Computed values

## HfGe2SiO8 (Cmmm), uniaxially strained by +3.6% along [010]
GLLB-SC results
electron effective mass: 0.37 m₀

## KO3Cl (Pnma), +6.75% [001]/[100] shear strain
LDA results
electron effective mass: 3.49 m₀

## Zn3InGaO6 (R3m), uniaxially strained by -1.5% along [0001]
GGA-PBE results
electron effective mass: 0.17 m₀
experiment: unstrained Zn3InGaO6 (R-3m): electron mass 0.2 m_e (Seebeck coefficient against carrier density)

## PbHfSi3O9 (P-6c2)
SCAN results
electron effective mass: 1.61 m₀

## CsAgO (I4/mmm)
r²SCAN results
electron effective mass: 0.43 m₀

## Sr2InTaO6 (Fm-3m)
mBJ results
electron effective mass: 1.93 m₀

## RbSbF6 (R-3), constrained to the RbAsF6 lattice
LDA results
electron effective mass: 0.81 m₀

## cubic perovskite YAlO3 (Pm-3m)
GGA-PBE results
electron effective mass: 0.46 m₀